## monoclinic NbS$_2$I$_2$ (space group C2/m), (001) surface plane
r²SCAN+D4 results
ionization potential: 5.7 eV

## rhombohedral Ca$_3$Rb$_2$Si$_4$Te$_4$O$_{24}$ (space group R$\bar{3}$)
r²SCAN+rVV10 results
density: 4.37 g/cm³
energy above competing phases: 157 meV/atom
cohesive energy: 5.00 eV/atom
states at Fermi level: 0.31 per eV per atom

## monoclinic Ca$_2$As$_2$O$_7$ (space group C2)
r2SCAN results
density: 3.59 g/cm³
energy above competing phases: 8 meV/atom
cohesive energy: 4.98 eV/atom

## cubic Nd$_2$Ge$_2$O$_7$ (space group Fd$\bar{3}$m), (110) surface plane
r2SCAN results
remark: may be polar
surface energy: 1.3 J/m²

## KNa3Ga4Te8 (space group P21)
r²SCAN+rVV10 results
calculated band gap: 2.0 eV

## hexagonal Hf$_2$Sc$_3$Ge$_3$ (space group P6$_3$/mcm)
r2SCAN results
formation energy: -0.8 eV per atom

## IrTa7Nb7ReO40 (space group P1), (100) surface
r2SCAN results
remark: may be polar
surface energy: 0.8 J/m²

## orthorhombic InCuSeS (space group I2$_1$2$_1$2$_1$)
HSE06 results
formation energy: -0.6 eV per atom

## rhombohedral SnPdRhHf$_2$As (space group R3m), (11$\bar{2}$0) surface plane
r2SCAN results
work function: 4.2 eV

## monoclinic Ag$_{15}$Ba$_{16}$Sb$_{15}$PH (space group Cm)
HSEsol results
net magnetic moment: 0.0 μB per atom

## V2O3 (space group P2/c)
r2SCAN results
largest atomic moment: 1.45 μB
magnetisation: 0.00 T
lead of parallel spins over the best other order: -34 meV per magnetic atom
measured: V2O3 (C2/c): ordered moment 1.2 μB (for V, neutron diffraction)

## CO2 (space group Cmce)
r²SCAN+rVV10 results
calculated least direct gap: 7.81 eV

## BaTi6O12 (space group I4/m), (130) surface
r²SCAN+U results
surface energy: 0.9 J/m²

## TlGeAsO6 (space group P-31c), (10-12) surface
r²SCAN+rVV10 results
semilocal ionisation energy: 8.34 eV
semilocal electron affinity: 6.94 eV

## HgZnSi2As4 (space group I-42m)
r²SCAN+rVV10 results
net magnetic moment: 0.0 μB per atom

## hexagonal Ag$_{35}$La (space group P$\bar{6}$m2), (0001) surface plane
r2SCAN results
surface energy: 0.8 J/m²